Calculated properties

Calculations on Au₃Sn (space group Pmmn) with DFT-LDA yield a theoretical energy gap of 0.00 eV. Calculations on B3P2Sb (space group P3m1) (+1.5% biaxial strain in the (0001) plane, other dimensions held) with DFT (PBEsol) yield a theoretical energy gap of 0.30 eV. With MS2, we obtain for SnGe₇ (space group P3m1) a theoretical energy gap of 0.00 eV. Measurements on SnGe7 (alloy, Fd-3m) find a band gap of 0.49 eV (film, 4 K, photoluminescence peak). With evGW0@r2SCAN, we obtain for LiFeF₆ (space group R3̄) (+5.4% shear strain between [0001] and [11-20]) a theoretical energy gap of 6.44 eV. With DFT (PBEsol), we obtain for MoP (space group P6₃/mmc) a theoretical energy gap of 0.00 eV. Experimentally, MoP (P-6m2) has a band gap of 0 eV (a metal, no gap). Calculations on TaNb₂Pt₃Al₆ (space group Cmmm) with hybrid DFT (HSE06) yield a theoretical energy gap of 0.00 eV. With DSH, we obtain for ZnCdO₄ (space group P2₁/c) (remark: doubtful: the step to a band edge, which was taken from another method's bands, may not hold here) a theoretical energy gap of 5.08 eV. With hybrid DFT (HSE06), we obtain for LiTiNO (space group Pmmn) a theoretical energy gap of 2.22 eV.